Formula  Symmetry  System  Functional  Result  experiment
AlInSb<sub>2</sub>  #115  under +1.5% shear between [001] and [110]  PET-MAD-S 1.6 (machine-learned potential)  frequency of the lowest Γ-point optical mode (negative values denote imaginary frequencies) 48.69 cm-1  -
In<sub>3</sub>AsSb<sub>2</sub>  #139  (001) in-plane biaxial strain of -3%  SevenNet-0 (machine-learned potential)  volume 26.5 Å³ per atom  -
CsF  #216  -  PBEsol  shear sound speed (polycrystalline) 0.772 km/s; Θ<sub>D</sub> (elastic) 80.42 K  CsF (Fm-3m): Debye temperature = 245 K (from measurements near half the Debye temperature)
TiVO4  Cmmm  -  optB88-vdW  net spin moment 0.17 Bohr magnetons per atom  -
Hg<sub>3</sub>S<sub>2</sub>Se  #8  -  PBEsol  energy relative to the ordered Imm2 structure 1.786 meV atom⁻¹  -
Nb4Zn3Al6Si3  Pmm2  +1% biaxial strain in the (010) plane  PBEsol  a-axis lattice constant 3.740 Å; cell parameter along the b axis 7.404 Å; lattice parameter c 8.772 Å; density ρ 5.563 g/cm^3; average nearest-neighbor distance ⟨d<sub>NN</sub>⟩ 2.625 Å; minimum distance from Zn to its nearest neighbors 2.630 Å  -
WMoGe2Si2  C2/m  +0.75% biaxial strain in the (010) plane  PBEsol  longest Mo bond length in the first coordination shell 2.701 Å; strain component in the direction normal to (010) -0.402 %  -
TiZrBa<sub>2</sub>O<sub>6</sub>  #25  -  PBE  longest O bond length in the first coordination shell 2.137 Å  -
Nd2NiO4  Fmmm  -  PBEsol  volume 12.2 Å³ per atom  Nd2NiO4 (Cmce): volume = 13.00 Å³/atom (diffraction)
NbMo<sub>3</sub>N<sub>4</sub>  #65  -  PET-OMAD-S (machine-learned potential)  formation enthalpy -0.48 eV per atom  -
SnTl<sub>2</sub>GeCl<sub>6</sub>  #6  -  r²SCAN  volume 30.2 Å³ per atom  -
BiCuPI  #160  -  PET-OMat-S (machine-learned potential)  frequency of the lowest Γ-point optical mode (negative values denote imaginary frequencies) 47.60 cm-1  -